Task: estimate the HSE06@PBE result for magnesium metagermanate (MgGeO$_3$) (R32, No. 155) (biaxial ε$_∥$ = -0.8%, (11-20) plane).
Answer: calculated smallest direct gap 5.040 eV
In experiments on unstrained MgGeO3 (Pbca), the optical gap is 5.68 eV (polycrystal, 295 K, diffuse reflectance).

Task: estimate the SCAN result for LaScSi2O7 (C2).
Answer: calculated smallest direct gap 5.486 eV

Task: estimate the DFT (PBE) result for ScIn$_2$GaO$_6$ (R3, No. 146) (-3.6% equibiaxial strain in (0001), other strain components zero).
Answer: calculated smallest direct gap 2.846 eV

Q: What does HSE06@PBE give for Sr$_3$ReH$_7$ (P6$_3$/mmc, No. 194) (+3% uniaxial deformation along [0001])?
A: The calculated smallest direct gap is 1.826 eV.